According to LDA, ordered BeZn₀.₅Hg₀.₅S₂ (P4̄2m, tetragonal) (-0.5% biaxial strain in the (001) plane) has a mean atomic volume of 17.3 A^3/atom. According to LDA, LuSi (Cmcm, orthorhombic) has a mean atomic volume of 18.8 A^3/atom. At the LDA level, BaSrAgZn (R3m, rhombohedral) shows a mean atomic volume of 33.7 A^3/atom. At the TM level, Cu3AsSe4 (P-43m) shows a mean atomic volume of 21.1 A^3/atom. According to PBEsol+D3(BJ), K₂AlTlTe₄ (I4̄2m, tetragonal) has a mean atomic volume of 29.9 A^3/atom. At the GFN1-xTB (tight binding) level, SnGe9 (I-4m2) shows a mean atomic volume of 25.1 A^3/atom. At the PBEsol level, SrCr₂Sb₂ (P3̄m1, trigonal) shows a mean atomic volume of 26.7 A^3/atom. According to optB88-vdW, HfSe5 (Cmcm) has a mean atomic volume of 26.6 A^3/atom. According to MACE-MPA-0 (machine-learned potential), Ca₆Al₂O (C2/m, monoclinic) has a mean atomic volume of 27.1 A^3/atom. At the PBEsol level, Ca₄Pt₂FeNiN₂ (I4/mmm, tetragonal) shows a mean atomic volume of 16.9 A^3/atom. According to MACE-MPA-0 (machine-learned potential), Li4Sr3SnGeN6 (Cm) has a mean atomic volume of 14.0 A^3/atom. At the PBEsol+D3(BJ)-ATM level, NaAlAsH (P6₃mc, hexagonal) (at 9 GPa) shows a mean atomic volume of 14.8 A^3/atom. According to PBEsol, ZrTiCu (Imma, orthorhombic) has a mean atomic volume of 16.6 A^3/atom. According to vdW-DF2, ordered InP₀.₅As₀.₂₅Sb₀.₂₅ (P3m1, trigonal) (-2% biaxial strain in the (0001) plane) has a mean atomic volume of 31.3 A^3/atom. According to LDA, ordered Mg₀.₇₅Zn₀.₂₅O (P6̄m2, hexagonal) has a mean atomic volume of 10.7 A^3/atom. At the PET-OMat-S (machine-learned potential) level, Cd₃PbSn₂Se₄Te₂ (C2, monoclinic) shows a mean atomic volume of 27.9 A^3/atom. According to PBEsol, ordered BaAs₀.₂₅P₂.₇₅ (P1, triclinic) has a mean atomic volume of 24.5 A^3/atom. According to r2SCAN, Mn₄PtNi (Cmmm, orthorhombic) (remark: doubtful: it relaxed to a cell whose proportions differ from the given one's by over 8%) has a mean atomic volume of 14.9 A^3/atom. According to HISS+SOC, ZnAu2Al (P4/mmm) has a mean atomic volume of 15.7 A^3/atom. At the PET-OMat-S (machine-learned potential) level, ordered Ba₀.₅Sr₀.₅ZnSn (P3̄m1, trigonal) shows a mean atomic volume of 30.4 A^3/atom. At the AM05 level, HgZn4S5 (I-4m2) shows a mean atomic volume of 20.5 A^3/atom. According to r2SCAN, CsCl-type RuSi (Pm3̄m, cubic) has a mean atomic volume of 12.4 A^3/atom. According to CAM-B3LYP, LiInS₂ (R3̄m, rhombohedral) has a mean atomic volume of 18.7 A^3/atom. Experiment gives LiInS2 (Pna21) a volume of 22.43 Å³/atom (diffraction). According to HSE06, Ag3Ga (Pm-3m) (+1.6% biaxial strain in the (111) plane) has a mean atomic volume of 17.7 A^3/atom.